rVV10 gives SnSe (space group P21/m) a V/N of 28.5 Å3/atom. Measurements on SnSe (Fm-3m) find a volume of 27.27 Å³/atom (diffraction).
HSE06 predicts that 15R-silicon carbide (+1.6% uniaxial strain along [11-20]) has a lowest Γ-point phonon frequency excluding acoustic modes (imaginary reported as negative) of 168.4 cm-1.
PET-OMAD-S (machine-learned potential) predicts that RuCuGa2 (space group P4/mmm) has a lowest Γ-point phonon frequency excluding acoustic modes (imaginary reported as negative) of 52.66 cm-1.
HISS predicts that delta-Al3Ni2 (space group P-3m1) (-3% uniaxial strain along [11-20]) has a V/N of 13.1 Å3/atom.
r2SCAN gives trigonal MgZn2O3 (space group P-3m1) a lattice constant a of 3.008 Å, a length of lattice vector c of 7.350 Å, a calculated density of 5.853 g/cc, an average nearest-neighbour interatomic distance of 2.117 Å and a minimum nearest-neighbour distance for Zn of 2.135 Å.
SevenNet-l3i5 (machine-learned potential) predicts that monoclinic barium indate (space group C2/m) has a Voigt–Reuss–Hill shear modulus of 32.61 GPa, a Hill-averaged Young's modulus of 84.19 GPa, a VRH Poisson's ratio of 0.291, a longitudinal wave velocity of the polycrystalline aggregate of 4.308 km/s, a vt (polycrystal) of 2.340 km/s and an elastic Debye temperature θD of 296.0 K.
MACE-MPA-0 (machine-learned potential) gives tetragonal Y2ZnIn (space group P4/mmm) a K0 of 58 GPa.
r2SCAN gives monoclinic CsRbLi2ZrSe4 (space group P2) (remark: doubtful) a conduction-band effective mass of 1.30 m_0.